Computed values

According to OFR2, trigonal VCrGaC (vanadium chromium gallium carbide) (space group P3m1) (ordered P3m1 structure with 17% unlike-atom pairs) has an electronic DOS in a window of about ±0.4 eV centered on the Fermi energy of 0.750 states/eV per atom.
According to v2-sregTM, monoclinic Mn-Pd-Ni compound Mn2Pd2Ni3 (space group C2/m) has an electronic DOS in a window of about ±0.2 eV centered on the Fermi energy of 0.687 states/eV per atom, a spin polarization near E_F of -47.41 % and a maximum local spin moment of 3.601 μ_B.
According to r²SCAN, Sc6Sn2As (space group P-62m) has an E_f of -0.80 eV/atom.
At the PBEsol+SOC level, tetragonal Ag2Cu2O3 (silver copper oxide) (space group I41/amd) (remark: doubtful) shows an electronic DOS in a window of about ±0.4 eV centered on the Fermi energy of 0.431 states/eV per atom and a maximum local spin moment of 0.145 μ_B.
According to PBEsol+DMFT, rhombohedral MgMoF6 (magnesium molybdenum fluoride) (space group R-3) has a long-time d-shell moment in the paramagnet (maximum over sites) of 1.869 μ_B and an instantaneous d-shell moment (maximum over sites) of 2.092 μ_B.
According to r2SCAN+rVV10, tetragonal ZrTiO4 (zirconium titanium oxide) (space group P-421m) (uniaxial [001] strain of +1%) has a theoretical smallest direct gap of 2.779 eV. Experimentally, unstrained ZrTiO4 (alloy, Pbcn) has a band gap of 3.65 eV (diffuse reflectance at room temperature).
At the HISS level, orthorhombic Ba-Sr-Li compound BaSr2Li4 (space group Immm) (remark: doubtful: it relaxed to a cell whose proportions differ from the given one's by over 8%) shows a theoretical VBM–CBM gap of 0.00 eV.
At the HSE level, Lu2Sc3GaN6 (space group Pm) shows a theoretical smallest direct gap of 1.273 eV.
According to HSE, orthorhombic SnZrO3 (tin zirconium oxide) (space group Amm2) has an a of 4.065 Å, a cell length b of 5.898 Å, a length of lattice vector c of 6.035 Å, a ρ of 5.919 g/cc, a ⟨d_NN⟩ of 2.043 Å and a shortest O–X distance (X in the first shell) of 2.001 Å.
According to rVV10, HfZrVTe6 (space group Cm) has a magnetic moment of 0.18 Bohr magnetons per atom.
At the GGA-PBEsol level, Zr6CO2 (space group P-31m) shows an atomic volume of 15.8 A^3/atom.
According to HSE, cubic Sr3PbO4 (strontium lead oxide) (space group Pm-3m) has an effective mass of electrons of 0.33 m_e.
At the BEEF-vdW level, Ru2Co2Ni5 (space group C2/m) shows a magnetic moment of 0.59 Bohr magnetons per atom.
At the rVV10 level, PdTe2Br6 (space group P-1) shows a lowest optical phonon frequency at Γ (imaginary shown as negative) of 28.37 cm⁻¹.
According to r²SCAN, rhombohedral MgScAlHfO6 (space group R3) has a ρ of 5.745 g/cc, a ⟨d_NN⟩ of 1.972 Å, an a of 5.149 Å, a length of lattice vector c of 14.00 Å and an average distance from the Sc site to its 6 nearest neighbors of 2.121 Å.
At the HSE level, orthorhombic Fe-In compound Fe5In (space group Cmmm) shows an E_f of 0.06 eV/atom.
At the r²SCAN level, Cs2Co2Si2O7 (space group Pnn2) shows a magnetic moment of 0.00 Bohr magnetons per atom.
At the B1WC level, orthorhombic InAl7As8 (indium aluminum arsenide) (space group Pmm2) shows a theoretical VBM–CBM gap of 2.11 eV.
According to r²SCAN, monoclinic La2Sc3GaN6 (lanthanum scandium gallium nitride) (space group Pm) has an E_f of -1.47 eV/atom.
According to rev-vdW-DF2, C2I4O2Pt2 (space group C2/c) (-0.8% biaxial strain in the (010) plane) (remark: doubtful) has a hole eff. mass (directional harmonic avg.) of 1.946 m_e.
According to SevenNet-0 (machine-learned potential), Ru9Pt (space group P-6m2) has an atomic volume of 14.2 A^3/atom.
According to GGA-PBEsol, rhombohedral Mg5BeSSe5 (space group R3) has a Debye temperature derived from elastic moduli of 274.0 K.
According to r²SCAN, trigonal RbLiZrF6 (rubidium lithium zirconium fluoride) (space group P312) has an E_f of -3.68 eV/atom.
At the r2SCAN+rVV10 level, Ni4P2O9 (space group Pnma) shows a maximum local spin moment of 1.690 μ_B.
At the r²SCAN level, tetragonal Rb2Cd2AsBi (space group P4mm) shows an atomic volume of 32.9 A^3/atom.
According to HISS, N-Nb2O5 (space group C2/m) (-1% biaxial strain in the (001) plane) has an effective mass of electrons of 0.69 m_e. Measurements on unstrained Nb2O5 (phase not stated) find an electron mass of 3 m_e (density-of-states).
At the PET-OMAD-S (machine-learned potential) level, tetragonal MgHg2S2Se (space group I4mm) (remark: without LO-TO splitting) shows a highest-frequency Γ mode without LO–TO splitting of 239 cm⁻¹.
According to rVV10, monoclinic NiOF3 (space group C2/m) has a maximum local spin moment of 1.894 μ_B.
At the vdW-DF-cx level, B2 PdIn (-3% (111) biaxial strain) shows an electronic DOS in a window of about ±0.2 eV centered on the Fermi energy of 0.341 states/eV per atom, a Fermi-surface average of v_F of 10.41 10⁵ m/s, an E_strained − E_unstrained of 20.28 meV atom⁻¹ and a ⟨σ_∥⟩ (tension positive) of -6.086 GPa.
According to GW (G0W0 from r2SCAN), monoclinic GaNbO4 (gallium niobium oxide) (space group P2/c) has a theoretical VBM–CBM gap of 4.75 eV.
At the OFR2 level, hexagonal Pt-Co compound PtCo7 (space group P-6m2) shows an electronic DOS in a window of about ±0.2 eV centered on the Fermi energy of 0.812 states/eV per atom, a spin polarization near E_F of -62.03 % and a maximum local spin moment of 1.717 μ_B.
At the GGA-PBEsol level, monoclinic YSc2Hf3N6 (yttrium scandium hafnium nitride) (space group C2/m) shows an E_f of -2.06 eV/atom.